compound  symmetry  method  remark  calculated band-gap energy [eV]  observed
KBaCuH4  P21/m  HSE06 hybrid DFT  -  3.09  -
triclinic C$_{18}$H$_{12}$O$_{14}$Yb$_2$  P$\bar{1}$, #2  HSE06 hybrid DFT  -  4.12  -
triclinic PbIn$_2$CrF$_8$  P$\bar{1}$, #2  HSE06 hybrid DFT  -  3.17  -
triclinic MgTi$_3$V$_5$O$_{16}$  P1, #1  r2SCAN+U  -  0.25  -
orthorhombic ZrCuSi  Pnma, #62  r2SCAN meta-GGA  -  0.00  -
triclinic CaLaAgFeO$_6$  P1, #1  HSE06 hybrid DFT  -  1.06  -
rhombohedral SrZrO$_3$  R$\bar{3}$, #148  HSE06 hybrid DFT  -  6.33  -
monoclinic C$_4$H$_8$B$_8$N$_2$  C2/c, #15  HSE06 hybrid DFT  -  5.66  -
tetragonal TmLuCu$_2$O$_2$Se$_2$  P4mm, #99  HSE06 hybrid DFT  4f levels left out  2.28  -
monoclinic KFeS$_2$  C2/c, #15  HSE06 hybrid DFT  -  2.47  band gap = 0.35 eV
tetragonal Sr$_3$Fe$_2$O$_4$Cl$_2$  I4/mmm, #139  HSE06 hybrid DFT  -  3.42  -
wurtz-stannite Ag$_2$CdSiS$_4$  -  HSE06 hybrid DFT  -  2.20  band gap = 2.56 eV (powder, diffuse reflectance)
monoclinic CrVSe$_5$  P2$_1$/m, #11  HSE06 hybrid DFT  -  0.00  -
orthorhombic BaHfSe$_3$  Cmcm, #63  HSE06 hybrid DFT  -  0.94  -
Ac2Te2S  Cmc21  r2SCAN+rVV10  -  1.76  -
Ba11InAs9  Iba2  HSE06 hybrid DFT  -  1.50  -
monoclinic Ba$_3$Mg$_2$In$_4$  C2/m, #12  r2SCAN meta-GGA  -  0.00  -
tetragonal Fe$_2$Al$_3$  I4/mmm, #139  r2SCAN meta-GGA  -  0.00  -
orthorhombic CuAlCl$_4$  Pna2$_1$, #33  HSE06 hybrid DFT  -  4.61  CuAlCl4 (P-42c): optical gap = 4.39 eV (powder, diffuse reflectance)
Na6ZnCl8  Fm-3m  HSE06 hybrid DFT  -  5.89  -
monoclinic MgHf$_4$S$_8$  C2/m, #12  HSE06 hybrid DFT  -  0.00  -
orthorhombic SrAl$_2$Si$_2$  Pnma, #62  HSE06 hybrid DFT  -  0.00  -
cubic VMnFeIr  F$\bar{4}$3m, #216  r2SCAN meta-GGA  -  0.00  -
cubic CaPd$_3$Ti$_4$O$_{12}$  Im$\bar{3}$, #204  HSE06 hybrid DFT  -  2.14  -
Nb2NiSe2S4  C2/m  HSE06 hybrid DFT  -  0.00  -
Y2Mo2O7  I41/a  HSE06 hybrid DFT  -  0.96  -
tetragonal Y$_5$Si$_4$  P4$_1$2$_1$2, #92  r2SCAN meta-GGA  -  0.00  -
CsCaRhF6  Imma  HSE06 hybrid DFT  -  3.37  -
hexagonal Li$_6$WP$_4$  P6$_3$mc, #186  HSE06 hybrid DFT  -  1.75  -
triclinic KLi$_3$GeO$_4$  P$\bar{1}$, #2  HSE06 hybrid DFT  -  5.99  -
monoclinic V$_2$W$_2$Al  C2/m, #12  r2SCAN meta-GGA  -  0.00  -
trigonal W$_2$MoTe$_4$Se$_2$  P3m1, #156  HSE06 hybrid DFT  -  0.74  -